formula & space group & case & experimental value & functional & V/N [Å^3/atom] \\
\hline
CO2 & Pa-3 & -1.5% uniaxial strain along [110] & unstrained CO2 (Pa-3): volume 14.82 Å³/atom (150 K, diffraction) & r2SCAN+D3(BJ) & 13.4 \\
In6AsN5 & P31m & - & - & SevenNet-l3i5 (machine-learned potential) & 17.8 \\
Rh2Al2WNb & Imm2, no. 44 & - & - & PBEsol & 14.6 \\
Hg2Zn2SSe3 & P3m1, no. 156 & under biaxial strain of +2.4% in the (0001) plane & - & r²SCAN & 26.0 \\
Cu7AgIn & Imm2 & - & - & PBEsol & 13.1 \\
NiFe5Mn2 & P4mm, no. 99 & - & - & PBEsol & 10.9 \\
silver cyanide & R3m, no. 160 & under biaxial strain of +0.5% in the (11-20) plane & - & HSE06+D3 & 20.2 \\
Zn2Ag3CuSr4 & Cm, no. 8 & under biaxial strain of +1% in the (001) plane & - & r²SCAN & 27.1 \\